Computed values

Crystal	Space group	System	Functional	Remark	Result	lab value
chalcopyrite CdSnP<sub>2</sub>	-	-	HSE06+D3	-	lattice constant a 5.856 Å; lattice constant c 11.427 Å	a = 5.901, c = 11.514 Å (chalcopyrite, 298 K)
Al1 C3 Nb4	No. 194	-	HSE06+D3	-	lattice constant a 3.094 Å; lattice constant c 23.790 Å	a = 3.123, c = 24.109 Å (413 MAX phase)
Cl1 Tl1	No. 221	-	DFT-PBEsol	-	calculated least direct gap 1.79 eV	smallest direct gap = 3.42 eV
K3 Na1 Se8 Sn3	No. 125	structure from r2SCAN with the rVV10 vdW correction	HSE06 with spin-orbit coupling	-	calculated band gap 2.29 eV	K3 Na1 Se8 Sn3 (tetragonal): band gap = 2.2 eV
defect chalcopyrite HgGa<sub>2</sub>Se<sub>4</sub>	No. 82	-	LAK	-	formation energy -0.56 eV/atom	-
rutile CrO<sub>2</sub>	-	-	B3LYP	-	calculated band gap 0.00 eV	-
N2 O6 Sr1	No. 205	-	HSE06+D3	-	calculated least direct gap 5.98 eV	-
C15 YAl<sub>2</sub>	-	-	RPBE	-	volume 20.8 Å³/atom	-
D022 NbAl3	I4/mmm	-	PBE+D3	-	formation energy -0.44 eV/atom	-
monoclinic Li<sub>2</sub>ZrO<sub>3</sub>	-	-	MACE-MPA-0 (a learned potential that was trained on PBE), at its own relaxed structure and not DFT's	-	formation energy -2.65 eV/atom	formation enthalpy = -1762 kJ/mol (298 K, Kubaschewski's thermochemical tables)
Ag8 Ge1 S6	No. 33	-	SCAN	it relaxed far from the starting structure	formation energy -0.20 eV/atom	formation enthalpy = -310 kJ/mol (298 K, EMF)
cubic BaZrO3	Pm-3m	-	PBE+D3	-	isotropic shear modulus 95.7 GPa; isotropic Young's modulus 238 GPa; isotropic Poisson's ratio 0.245; elastic constant C11 308 GPa; elastic constant C12 79.6 GPa; elastic constant C13 79.6 GPa	shear modulus = 103 GPa, Young's modulus = 243 GPa, Poisson's ratio = 0.31